When GaSc<sub>4</sub>N<sub>5</sub> in R-3m is calculated with PET-OMat-S (machine-learned potential), the volume is 11.2 Å3/atom.
Experiment gives NaNbO3 (Pbcm) a volume of 11.92 Å³/atom (diffraction). We ran SevenNet-0 (machine-learned potential) on sodium niobium oxide in P4mm and found that its volume is 13.2 Å3/atom.
When ZnNi5 in Cmmm (-1.5% uniaxial strain along [100]) is calculated with GGA-PBEsol, the volume is 10.7 Å3/atom.
When SnGeSeTe in R3m (+1% uniaxial strain along [0001]) is calculated with DFT-LDA, the volume is 26.0 Å3/atom.
We ran r2SCAN+D3(BJ) on bromoform (CHBr<sub>3</sub>) in P6<sub>3</sub> (at 4 GPa) and found that its volume is 19.3 Å3/atom.
We ran SevenNet-0 (machine-learned potential) on FeIr<sub>3</sub>Ga<sub>2</sub> in P4/mmm and found that its volume is 14.1 Å3/atom.
When unstrained YN (Fm-3m) is measured, the volume is 14.65 Å³/atom (diffraction). When rock-salt YN in Fm-3m (-0.5% biaxial strain in the (111) plane) is calculated with r2SCAN meta-GGA, the volume is 14.6 Å3/atom.
In experiments on Ti3Ni4 (R-3), the volume is 13.03 Å³/atom (293 K, diffraction). When Ti<sub>3</sub>Ni<sub>4</sub> in R-3 is calculated with MACE-MPA-0 (machine-learned potential), the volume is 13.3 Å3/atom.
We ran GGA-PBEsol on Ta<sub>4</sub>Ir<sub>5</sub>As<sub>5</sub> in I-4 and found that its volume is 18.8 Å3/atom.
When magnesium selenide in R3m is calculated with N12, the volume is 25.7 Å3/atom.
When Ru<sub>4</sub>IrRh<sub>3</sub>Co<sub>6</sub> in Pm is calculated with r2SCAN meta-GGA, the volume is 12.8 Å3/atom.
When monoclinic aluminium niobate (+0.75% uniaxial strain along [010]) is calculated with r2SCAN meta-GGA, the volume is 11.8 Å3/atom.
We ran GGA-PBEsol on Ag<sub>2</sub>Hg<sub>2</sub>TiS<sub>4</sub> in I-42m and found that its volume is 21.4 Å3/atom.
We ran PBEsol+D3 on POI3 in Pmn21 (+1.5% uniaxial strain along [001]) (remark: doubtful: it relaxed to a cell whose proportions differ from the given one's by over 8%) and found that its volume is 31.9 Å3/atom.
We ran GGA-PBEsol on MgRuCo<sub>2</sub>C in P4/mmm (+3% biaxial strain in the (001) plane) and found that its volume is 11.9 Å3/atom.
We ran MACE-MPA-0 (machine-learned potential) on Cd<sub>2</sub>BiPO<sub>6</sub> in Cmc2<sub>1</sub> and found that its volume is 14.0 Å3/atom.
When MnPd<sub>2</sub>Al<sub>4</sub> in R-3m is calculated with GGA-PBEsol, the volume is 14.8 Å3/atom.
We ran GGA-PBEsol on Ta<sub>11</sub>NbCr<sub>4</sub> in Pm-3m (+2% uniaxial strain along [111]) and found that its volume is 16.1 Å3/atom.
When lanthanum lutetium oxide in R-3c is calculated with SevenNet-l3i5+D3(BJ) (machine-learned potential), the volume is 14.5 Å3/atom.
When PbCdSe<sub>2</sub> in P4/mmm is calculated with PET-OMat-S (machine-learned potential), the volume is 27.0 Å3/atom.
We ran GGA-PBEsol on Rb<sub>2</sub>KNaCu<sub>2</sub>P<sub>2</sub> in Pm and found that its volume is 25.9 Å3/atom.
When Se2S in P21 is calculated with r2SCAN+D3(BJ), the volume is 26.9 Å3/atom.
When MgHg<sub>2</sub>S<sub>3</sub> in Imm2 is calculated with PET-OMat-S (machine-learned potential), the volume is 25.6 Å3/atom.
When Cu<sub>7</sub>Cd in Fm-3m is calculated with GFN1-xTB (tight binding), the volume is 14.5 Å3/atom.